Crystal	Space group	Case	Theory	Remark	Result	experiment
rhombohedral BeLiF3	R-3c	-	r2SCAN0	-	ΔE_f -3.38 eV/atom	BeLiF3 (phase not stated): formation enthalpy -394.8 kcal/mol (298 K)
tetragonal MnNa2AsCl	P4/nmm	-	DFT (PBE)	-	ΔE_f -0.96 eV/atom	-
α-K2CO3	P63/mmc	-	hybrid DFT (HSE06)	-	net magnetic moment μ 0.00 μB per atom	-
monoclinic SnAl2O5	C2/c	-	DFT (r2SCAN)	-	net magnetic moment μ 0.00 μB per atom	-
L12 ScGa3	Pm-3m	-	DFT (r2SCAN)	-	incompressibility 83 GPa	-
orthorhombic Th3O4F4	Cmmm	-	PBE0	-	ΔE_f -4.11 eV/atom	-
orthorhombic SiAs2	Pnnm	-	r2SCAN+rVV10	-	ΔE_f 0.04 eV/atom	SiAs2 (Pbam): formation enthalpy -11.1 kJ/mol (298 K, direct synthesis drop calorimetry)
monoclinic CdBiSe2I	C2/m	-	r2SCAN+rVV10	-	net magnetic moment μ 0.00 μB per atom	-
tetragonal Al2CoFe2Mn2	I4/mmm	-	DFT (r2SCAN)	-	largest atom-resolved magnetic moment 3.68 Bohr magnetons; J_s 0.00 T; magnitude of the spin polarisation of the Fermi-level density of states 0.0 %; magnetic energy difference ΔE = E_other − E_FM (lowest-energy other order) -96 meV per magnetic atom	-
hexagonal WCoN2	P63/mmc	-	DFT (r2SCAN)	-	ρ_calc 11.63 g/cm^3; atomisation energy per atom 5.80 eV/atom; total density of states (TDOS) at E_F 0.035 per eV per atom	-
CuRhSe4	P21/c	-	hybrid DFT (HSE06)	-	theoretical band gap E_g 0.00 eV	-
hexagonal Fe4BaO7	P63/m	-	r2SCAN+U	-	ΔE_f -1.99 eV/atom	-
tetragonal Be2FeTiGe	I4/mmm	-	DFT (r2SCAN)	-	mean atomic volume 11.9 A^3/atom	-
tetragonal MnY2LaO	P4/mmm	-	DFT (r2SCAN)	-	largest atom-resolved magnetic moment 4.37 Bohr magnetons; J_s 0.00 T; magnitude of the spin polarisation of the Fermi-level density of states 0.0 %; magnetic energy difference ΔE = E_other − E_FM (lowest-energy other order) -6 meV per magnetic atom	-
Mn2F5	P21	-	r2SCAN+U	the magnetic order is undecided	largest atom-resolved magnetic moment 4.15 Bohr magnetons; J_s 1.21 T; magnetic energy difference ΔE = E_other − E_FM (lowest-energy other order) 0.0 meV per magnetic atom	-
orthorhombic NiTeO3	Pnma	-	r2SCAN+rVV10	-	ρ_calc 6.81 g/cm^3; atomisation energy per atom 4.35 eV/atom	-
CuPt-ordered GaSb0.5As0.5	R3m	-	hybrid DFT (HSE06)	-	theoretical band gap E_g 0.10 eV	GaSb0.5As0.5 (alloy, F-43m): band gap 0.81 eV
tetragonal CrScP	P4/nmm	-	DFT (r2SCAN)	-	mean atomic volume 15.6 A^3/atom	-
monoclinic PBrCl3	P21	-	r2SCAN+D4	-	mean atomic volume 29.8 A^3/atom	-
rhombohedral PtK2Br6	R-3	-	r2SCAN+rVV10	-	mean atomic volume 29.6 A^3/atom	PtK2Br6 (Fm-3m): volume 30.80 Å³/atom (diffraction)
hexagonal Y2BO3Cl3	P-62m	-	r2SCANh	-	net magnetic moment μ 0.00 μB per atom	-
cubic AlF3	P213	-	DFT (r2SCAN)	-	theoretical band gap E_g 8.41 eV	AlF3 (R-3c): band gap 11.0 eV (approximate value)
ZrOs	Pm-3m	-	DFT (PBE)	-	incompressibility 210 GPa	-
orthorhombic Nb2TaSiB	Pmc21	-	DFT (PBE)	-	ΔE_f -0.65 eV/atom	-
hexagonal ReZrB	P-62m	-	DFT (r2SCAN)	-	incompressibility 240 GPa	-
orthorhombic CuSrBa3O5	Cmcm	compare: mixture	DFT (PBEsol)	-	volume calculated with the PBEsol functional 18.13 A^3/atom; formation energy calculated with the PBEsol functional -2.263 eV/atom	-
CoSmO3 perovskite	-	-	DFT (PBE)	-	incompressibility 187 GPa	-
monoclinic LiBO2	-	-	the RPA on the volume (on PBEsol's orbitals)	-	RPA equilibrium volume 9.27 A^3/atom	volume 9.26 Å³/atom (diffraction)
monoclinic MnCoGd2O6	P21/c	-	DFT (PBE)	-	mean atomic volume 11.3 A^3/atom	-
hexagonal Hg3Rb	P63/mmc	-	DFT (r2SCAN)	-	ΔE_f -0.24 eV/atom	-
monoclinic AgRbCsF6	Cm	-	DFT (r2SCAN)	the magnetic order is undecided	largest atom-resolved magnetic moment 0.37 Bohr magnetons; J_s 0.00 T; magnetic energy difference ΔE = E_other − E_FM (lowest-energy other order) -1 meV per magnetic atom	-
cubic RuInBa2O6	Fm-3m	-	DFT (r2SCAN)	-	ΔE_f -2.21 eV/atom	-